{"formula": "Ga2Al2NP3", "sg": "Cm", "case": "+1% biaxial strain in the (100) plane", "xc": "DFT (PBEsol)", "electron band mass [m₀]": 0.33}
{"formula": "MgIrCuZn", "sg": "Pmmm, No. 47", "xc": "r2SCAN meta-GGA", "density of states N(E) averaged over approximately E_F ± 0.2 eV [states/eV per atom]": 0.268, "mean carrier speed at the Fermi energy [10⁵ m/s]": 7.232}
{"formula": "Cu2SnSeTe2", "sg": "Cmc21, No. 36", "case": "using the Cu2GeSeTe2 cell parameters", "xc": "DFT (PBEsol)", "theoretical E_g [eV]": 0.00}
{"formula": "orthorhombic lead monoxide", "lab value": "refractive index = 2.61 (mineral optics)", "xc": "r2SCAN+rVV10", "strong-absorption onset (α = 10 μm⁻¹) [eV]": 2.993, "reflectivity R(λ = 589 nm) [%]": 22.34, "refractive index at 589 nm": 2.792, "absorption index k at 589 nm": 0.000, "refractive index at 193 nm": 1.963, "absorption index k at 193 nm": 1.550}
{"formula": "C38H22", "sg": "P21/c, No. 14", "xc": "PBEsol+D3", "remark": "doubtful: the result may have an error that comes from the set-up or the analysis", "electron band mass [m₀]": 3.56}
{"formula": "Pd8Al", "sg": "I4/mmm, No. 139", "xc": "DFT (PBEsol)", "lowest zone-center optical phonon frequency (negative if imaginary) [cm⁻¹]": 112.1}
{"formula": "Zr2MoSi2", "sg": "P4/mbm", "case": "+5.4% shear strain between [110] and [001]", "xc": "PBEsol+DMFT", "largest local d moment surviving at long times in the paramagnet [μ_B]": 0.098, "largest instantaneous d-shell moment m_inst [μ_B]": 1.745, "QP mass enhancement": 1.061}
{"formula": "Cd3Zn4S3Te4", "sg": "R3m, No. 160", "xc": "Stillinger-Weber (force field)", "compression modulus [GPa]": 68}